Simulation summary

crystal, space group, system, theory, result, experiment
TiMoN, Imma, -, GGA-PBE, density ρ 7.196 g/cc; ⟨dNN⟩ 2.044 Å, -
GaAl₄As₄P, R3m, -, GGA-PBEsol, density ρ 3.785 g/cc; ⟨dNN⟩ 2.426 Å; a-axis lattice constant 3.980 Å; c-axis lattice parameter 48.77 Å; mean P-site bond distance (CN = 4) 2.401 Å, -
Pt2CoPdGe2Si2, Pm, -, GGA-PBEsol, density ρ 10.82 g/cc; ⟨dNN⟩ 2.385 Å; a-axis lattice constant 5.483 Å; unit-cell edge length b 3.511 Å; c-axis lattice parameter 6.036 Å; cell angle beta (conventional cell) 90.24 °, -
1T-PtSe2, P-3m1, -, rVV10, density ρ 8.972 g/cc; ⟨dNN⟩ 2.572 Å; a-axis lattice constant 3.828 Å; c-axis lattice parameter 5.150 Å; mean Pt-site bond distance (CN = 6) 2.572 Å, "density = 9.53 g/cm³, a = 3.728, c = 5.081 Å (1T)"
simple cubic tin, -, -, r²SCAN, density ρ 6.899 g/cc; ⟨dNN⟩ 3.057 Å; a-axis lattice constant 3.057 Å; mean Sn-site bond distance (CN = 6) 3.057 Å, "Sn (β (white), I41/amd): density = 7.31 g/cm³ (293 K)"
Sn₅SSe₂Te₂, Imm2, -, GGA-PBEsol, density ρ 6.225 g/cc; ⟨dNN⟩ 2.955 Å; a-axis lattice constant 4.268 Å; unit-cell edge length b 6.078 Å; c-axis lattice parameter 21.36 Å; mean Sn-site bond distance (CN = 6) 3.030 Å, -
Pb₂HfTiO₆, Fm3̄m, "ε_[110] = -2.4%, uniaxial", r²SCAN, density ρ 9.448 g/cc; ⟨dNN⟩ 2.128 Å; shortest center-to-vertex distance in the Pb coordination polyhedron 2.764 Å; longest center-to-vertex distance in the Pb coordination polyhedron 2.929 Å; strain averaged over the two transverse directions 0.820 %, -
indium antimonide, P6₃/mmc, -, GGA-PBE, density ρ 6.691 g/cc; ⟨dNN⟩ 3.087 Å; a-axis lattice constant 4.274 Å; c-axis lattice parameter 7.421 Å; minimum pair distance r_min around In sites 3.087 Å, "InSb (zincblende, F-43m): density = 5774 kg/m³ (300 K)"
Mo₃NbS₈, P6̄m2, -, PBE+D3(BJ), density ρ 5.022 g/cc; ⟨dNN⟩ 2.415 Å; a-axis lattice constant 3.186 Å; c-axis lattice parameter 23.98 Å; mean Nb-site bond distance (CN = 6) 2.441 Å, -
MoNbRu₂, P4/mmm, -, GGA-PBEsol, density ρ 10.92 g/cc; ⟨dNN⟩ 2.735 Å; a-axis lattice constant 3.981 Å; c-axis lattice parameter 3.750 Å; mean Mo-site bond distance (CN = 14) 2.903 Å, -
HfZrW₂Cr₂, Imm2, -, GGA-PBEsol, density ρ 12.63 g/cc; ⟨dNN⟩ 2.706 Å; a-axis lattice constant 5.106 Å; unit-cell edge length b 5.270 Å; c-axis lattice parameter 7.246 Å; mean Cr-site bond distance (CN = 6) 2.570 Å, -
B2 WMo, -, -, GGA-PBE, density ρ 14.54 g/cc; ⟨dNN⟩ 2.748 Å; a-axis lattice constant 3.173 Å; minimum pair distance r_min around W sites 2.748 Å, -